Computed values

formula & symmetry & system & lab value & theory & calculated lowest direct band-gap energy E_dir [eV] \\
\hline
cubic perovskite lead metastannate & - & - & PbSnO3 (Fd-3m): band gap 2.8 eV (powder, UV-vis diffuse reflectance) & B3PW91 & 4.149 \\
Sn₂ZrSiO₈ & Cmm2, orthorhombic & - & - & HSE06@PBE & 3.820 \\
YSc4N5 & C2/m & +2% biaxial strain in the (001) plane, other dimensions held & - & PBE0 & 2.568 \\
PbGeO2 & Cm & on the lattice of SnGeO2 & - & HSEsol & 2.281 \\